First-principles data

Task: estimate the DFT-r2SCAN result for the (221) surface of V2C [Pbcn].
Answer: work function φ 3.21 eV

Q: What does r2SCAN+rVV10 give for Rb2TeSeS [Cc]?
A: The magnetization M is 0.00 μB per atom.

Task: estimate the r2SCAN+U result for BiO₁₂SmV₂W₂ [Pc].
Answer: modulus of rigidity (G) 84 GPa and Young's modulus of elasticity 210 GPa

Q: What does DFT-HSE06 give for Cs₃GeTe₃ [C2/c]?
A: The theoretical lowest direct bandgap is 1.93 eV.

Task: estimate the DFT-r2SCAN result for O₆RbSbU [P4₁].
Answer: formation energy from the elements -2.46 eV/atom

As measured, PbCO3 (Pnma) has a volume of 13.50 Å³/atom (diffraction).
Task: estimate the rev-vdW-DF2 result for PbCO3 [P63mc].
Answer: cell volume per atom 13.5 A^3/atom

Task: estimate the DFT-r2SCAN result for lanthanum tritelluride [Cmcm].
Answer: ⟨ε_2^inter⟩ (λ = 800–2500 nm) 12.7, ⟨σ_abs⟩/V over the 700–1350 nm band for a small sphere in H₂O 2.0 μm² per μm³ and ⟨σ_abs⟩/V over the 400–700 nm band for a small sphere in H₂O 26.8 μm² per μm³

Q: What does PBE0 give for double perovskite Sr2AlTaO6 [Fm-3m]?
A: The theoretical lowest direct bandgap is 6.04 eV, the theoretical E_g (with SOC) is 5.94 eV, the density ρ is 6.76 g/cm3 and the E_hull (compound itself excluded from the hull) is -40 meV per atom.